Computed values

ZnI2 (P-3m1) (on the lattice of ZnAt2) was studied in LDA (VWN), where its calculated energy gap equals 1.92 eV. Experimentally, unstrained ZnI2 (I41/acd) has a band gap of 4.75 eV.
Within LMBJ, SnCaAu₂Se₂Te₂ (C2) (remark: doubtful: the cells may differ in a second way, such as a distortion that only some of them made, so their differences needn't come from the stated change) is found to have a calculated energy gap of 1.66 eV.
AlAgLaSi₂ (I4mm) was studied in LDA (VWN), where its calculated energy gap equals 0.00 eV.
Within r2SCAN, beta-tungsten(VI) oxide (Pbcn) (P = 12 GPa) is found to have a calculated energy gap of 2.08 eV. When WO3 (P21/c) at ambient pressure is measured, the band gap is 2.7 eV (indirect).
titanium digermanide (TiGe₂) (P6₂22) was studied in LDA, where its calculated energy gap equals 0.00 eV. In the lab, TiGe2 (Fddd) shows a band gap of 0 eV (metallic, no gap).
Within HSE06, Cu₂V (Immm) (in the VNi₂ lattice) is found to have a calculated energy gap of 0.00 eV.
Within HSE06, bismuth oxytelluride (Bi₂O₂Te) (I4/mmm) is found to have a calculated energy gap of 0.28 eV.
Zn₃LiPt₂Zr₃ (P-62m) (in the Zr₃Pt₂PdZn₃ lattice) was studied in HSE06, where its calculated energy gap equals 0.00 eV.
Au₂KPSe₄ (I222) was studied in evGW0@r2SCAN, where its calculated energy gap equals 2.65 eV.
Within PBEsol, AgCuZr₄ (P4/mmm) is found to have a calculated energy gap of 0.00 eV.
Within HSE06, ZrY₂P₃ (I4/mmm) ((001) biaxial strain, ε = -0.5%) is found to have a calculated energy gap of 0.00 eV.
Within MS1, Al₅ScN₆ (P-4m2) ((110) biaxial strain, ε = +1.6%) is found to have a calculated energy gap of 3.00 eV.
Within SCAN+rVV10, CSi₃ (P-6m2) ((0001) biaxial strain, ε = +2.25%) is found to have a calculated energy gap of 0.00 eV.
Within PBEsol0, Pb₃HfO₈ (Immm) is found to have a calculated energy gap of 2.28 eV.
Ga4InAl2N7 (R3m) was studied in PBEsol0, where its calculated energy gap equals 3.21 eV.
Within rVV10, Pt₃Se₄Te₂ (P3m1) (P = 2 GPa) is found to have a calculated energy gap of 0.00 eV.
Within PBEsol, IrTiGe (F-43m) is found to have a calculated energy gap of 0.00 eV. In the lab, IrTiGe (Pnma) shows a band gap of 0 eV (a metal, no gap).
Within LDA (VWN), Bi2SeSTe (Cm) is found to have a calculated energy gap of 0.82 eV.
ordered Cs₀.₂₅Rb₀.₇₅HSe (P1) was studied in HSE06, where its calculated energy gap equals 3.62 eV.
K4Cu4Se3S (Imm2) was studied in HSE06, where its calculated energy gap equals 1.30 eV.
Within sX-LDA, ordered InAs₀.₅P₀.₂₅Sb₀.₂₅ (I-4) ((001) biaxial strain, ε = -1%) is found to have a calculated energy gap of 0.29 eV.
ZnNb₃ (Pm-3n) was studied in r2SCAN, where its calculated energy gap equals 0.00 eV.
In₂Al₂AsBi₃ (P3m1) was studied in vdW-DF3-opt1, where its calculated energy gap equals 0.00 eV.
Within r2SCAN+rVV10, Al₂Ga₂BP₅ (R3m) is found to have a calculated energy gap of 1.10 eV.
Cd₂Ca₂KAs₃ (R-3m) was studied in BLYP, where its calculated energy gap equals 0.00 eV.
AgF₂H (P6₃/mmc) was studied in RS-DDH, where its calculated energy gap equals 6.16 eV.
Within LC-ωPBE, dicalcium germanide (Ca₂Ge) (Fm-3m) ((001) biaxial strain, ε = +1.5%) is found to have a calculated energy gap of 4.79 eV.
Within HSE06, NiCoHfSi₂ (I-4m2) is found to have a calculated energy gap of 0.00 eV.
hexagonal WC (P-6m2) was studied in AM05, where its calculated energy gap equals 0.00 eV. As measured, it has a band gap of 0 eV (a metal, no gap).
MgCsH₃ (R-3m) was studied in HSE06, where its calculated energy gap equals 3.66 eV.
Within r2SCAN, SnGe3Si6 (Imm2) (+3% biaxial strain in the (100) plane, other dimensions held) is found to have a calculated energy gap of 0.19 eV.
ordered Ga₀.₂Al₀.₈P (I-4m2) was studied in HSE06, where its calculated energy gap equals 2.26 eV.